In experiments on unstrained La4PdO7 (C2/m), the volume is 15.51 Å³/atom (diffraction). With HSE06, we obtain for La4PdO7 (space group C2/m) (-0.5% uniaxial strain along [001]) a volume per atom of 15 A^3/atom.
Calculations on Ti3STe5 (space group P3m1) (under biaxial strain of +2% in the (0001) plane) with r²SCAN+D3(BJ) yield a unit-cell edge length a of 3.773 Å, a c-axis lattice parameter of 19.29 Å, a theoretical density of 5.682 g cm⁻³, a mean distance to the closest neighbouring atom of 2.700 Å, a shortest Te nearest-neighbour distance of 2.762 Å and a first-shell Te bond distance (max.) of 2.822 Å.
With r2SCAN, we obtain for Nb3Ta8 (space group C2/m) (under biaxial strain of -1% in the (001) plane) a volume per atom of 18 A^3/atom.
Calculations on Ga7N6Sb (space group R3m) with SevenNet-0 (machine-learned potential) yield an elastic modulus C44 of 14.88 GPa, a Poisson's ratio (Voigt–Reuss–Hill average) of 0.337, a polycrystalline P-wave velocity of 4.829 km/s, a v_t (polycrystal) of 2.396 km/s and a Debye temperature from elastic wave velocities of 332.5 K.